tetragonal Ba2MgZnN (barium magnesium zinc nitride) (P4/mmm) was studied in GGA-PBEsol, where its volume equals 26.5 Å³ per atom.
hexagonal RhCu7 intermetallic (P-6m2) (at 10 GPa) was studied in SevenNet-l3i5 (machine-learned potential), where its volume equals 12.7 Å³ per atom.
TaTi2O6 (P-31m) (P-31m order with 33% unlike pairs) was studied in MACE-MPA-0 (machine-learned potential), where its volume equals 11.2 Å³ per atom.
Within GGA-PBEsol, monoclinic Ag3HfF7 (silver hafnium fluoride) (Cm) (-1.2% uniaxial strain along [100]) is found to have a volume of 14.5 Å³ per atom.
Within HSE, Rb2Cu2STe (Amm2) (+1.5% uniaxial strain along [010]) is found to have a volume of 35.9 Å³ per atom.
tetragonal CaIn2Sb (calcium indium antimonide) (P4/mmm) (at 4.5 GPa) was studied in GGA-PBEsol, where its volume equals 23.7 Å³ per atom.
Within GGA-PBEsol, monoclinic CrTa4NbGe6 (chromium tantalum niobium germanide) (P2/m) is found to have a volume of 17.2 Å³ per atom.
Within TM, rhombohedral TiHfN2 (titanium hafnium nitride) (R-3m) (at 2 GPa) is found to have a volume of 10.5 Å³ per atom.
hexagonal Hf3Ta3GeSi2 (P-62m) was studied in GGA-PBEsol, where its volume equals 17.5 Å³ per atom.
Within GGA-PBEsol, hexagonal Sr2AuZn2Sb3 (strontium gold zinc antimonide) (P63/mmc) (at 0.5 GPa) is found to have a volume of 26.7 Å³ per atom.
Within r2SCAN+D3(BJ), 1T-Nb2CS2 (at 0.5 GPa) is found to have a volume of 15.8 Å³ per atom. As measured, Nb2CS2 (P-3m1) at ambient pressure has a volume of 15.82 Å³/atom (diffraction).
Within MACE-MPA-0 (machine-learned potential), monoclinic Sr2Sb2O2Se3 (C2/m) is found to have a volume of 24.5 Å³ per atom. Experiment gives Sr2Sb2O2Se3 (P21/c) a volume of 24.05 Å³/atom (295 K, diffraction).
Within r²SCAN, B2 PdY is found to have a volume of 21.4 Å³ per atom.
36H-SiC (P3m1) (-0.5% biaxial strain in the (0001) plane) was studied in Vashishta (force field), where its volume equals 10.2 Å³ per atom. Experiment gives unstrained SiC (P3m1) a volume of 10.33 Å³/atom (diffraction).
Within HSE06+D3, hexagonal Kr (P63/mmc) (at 8 GPa) is found to have a volume of 29.1 Å³ per atom.
Within PET-OMAD-S (machine-learned potential), tetragonal CdHg3Te4 (cadmium mercury telluride) (I-42m) (+2% biaxial strain in the (100) plane) is found to have a volume of 34.9 Å³ per atom.